Ca₂Cu₉Sr (space group R-3m) | MACE-MPA-0 (machine-learned potential) | wavenumber of the lowest-lying optical phonon at the Brillouin zone centre (negative if imaginary) 78.49 1/cm
AuIn₅Sc (space group P4/mmm) | r2SCAN meta-GGA | volume per atom 23.4 Å³ per atom
post-perovskite MgGeO3 (space group Cmcm), at 4 GPa | DFT (PBEsol) | volume per atom 9.0 Å³ per atom; vs experiment: MgGeO3 (C2/c) at ambient pressure: volume = 10.88 Å³/atom (293 K, diffraction)
GeNSc₃ (space group Pm-3m) | PET-OMat-S (machine-learned potential) (remark: without LO-TO splitting) | ω_max(Γ) 524 1/cm
Ag₈Ni (space group I4/mmm) | r2SCAN meta-GGA | stiffness matrix element C33 133.3 GPa | stiffness matrix element C44 54.44 GPa | νH 0.365 | longitudinal wave velocity of the polycrystalline aggregate 3.885 km s⁻¹ | transverse elastic wave velocity in the polycrystal 1.791 km s⁻¹ | elastic Debye temperature θD 236.0 K
GaSiZr₆ (space group P-6m2) | mTASK | average DOS within approximately ±0.2 eV of the Fermi level 0.498 states/eV per atom
Sr2MgH6 (space group P-3m1), +1% uniaxial strain along [11-20] | HSE06 hybrid DFT (remark: doubtful) | electron effective mass m* 0.39 m₀
Ti4PdCu (space group Cmmm) | r2SCAN meta-GGA | density ρ 6.372 g/cm3 | ⟨dNN⟩ 2.738 angstrom | a 4.143 angstrom | b 10.96 angstrom | c 4.150 angstrom | smallest separation between any palladium atom and another atom 2.733 angstrom